formula	symmetry	case	method	result	measured
vanadium aluminum boride V2AlB5	R-3m	-	r²SCAN	mass density 4.48 g/cm³; E_coh 6.04 eV atom⁻¹; Fermi-level density of states 0.369 per eV per atom	-
GdSAt	Pmmn	-	r2SCAN+rVV10	ΔH_f -1.91 eV atom⁻¹	-
CaYNi4	F-43m	-	r²SCAN	mass density 6.71 g/cm³; E_coh 4.38 eV atom⁻¹; Fermi-level density of states 0.959 per eV per atom	-
annealed (633 °C, 395 s) Ge stack of 30 nm with Ga at 1.03×10²⁰ per cm³ atop a substrate with P at 1×10¹⁷ per cm³	-	-	r2SCAN solubilities by mass action, with pair-diffusion equations	electrically active surface concentration 10.3 10¹⁹ cm⁻³	-
strontium silver arsenide SrAgAs	P6_3/mmc	(10-12) face	PBE	WF 3.37 eV	-
Si(SO4)2	P-3	-	r2SCAN+D4	mass density 2.98 g/cm³; E_compound − E_competing phases -32 meV per atom	-
lanthanum yttrium selenide LaYSe3	Pnma	-	r²SCAN	mass density 5.51 g/cm³; E_compound − E_competing phases 5 meV per atom; E_coh 5.41 eV atom⁻¹	-
SbIO6	R-3	-	r2SCAN+rVV10	mean atomic volume 11.4 A^3/atom	-
KCu(OH)2	P2_1/c	-	HSE06	computed bandgap 4.02 eV	-
sodium lanthanum beryllium nitride NaLaBe4N4	I422	-	r²SCAN	total magnetic moment per atom 0.00 μB per atom	-
CeBi2O4S	P4/mmm	-	r2SCAN+U	ΔH_f -2.08 eV atom⁻¹	-
Cu3Au-type HfPt3	-	(111) face	r²SCAN	surface formation energy 1.93 J/m²	-
Pd3Pb	Pm-3m	compare: elements	RPBE	RPBE equilibrium volume 17.90 A^3/atom; ΔE_f (RPBE) -0.275 eV atom⁻¹	volume 16.16 Å³/atom (diffraction), formation enthalpy -118 kJ/mol (give or take 0.032, by direct synthesis calorimetry)
three-coordinate F in the HfO2 layer of a HfO2 (2 nm)/SiO2 (1.205 nm) gate stack with an interface dipole of +0.4 V	-	-	PBEsol	equivalent oxide thickness 1.66 nm	-
lithium uranium oxide Li2UO4	Cmce	-	r²SCAN	ΔH_f -2.90 eV atom⁻¹	Li2UO4 (Pnma): formation enthalpy -1970 kJ/mol (298.15 K, solution calorimetry)
cesium rubidium gadolinium oxide Cs3Rb4GdO5	P1	-	r²SCAN	mass density 4.68 g/cm³; E_compound − E_competing phases 22 meV per atom; E_coh 3.40 eV atom⁻¹	-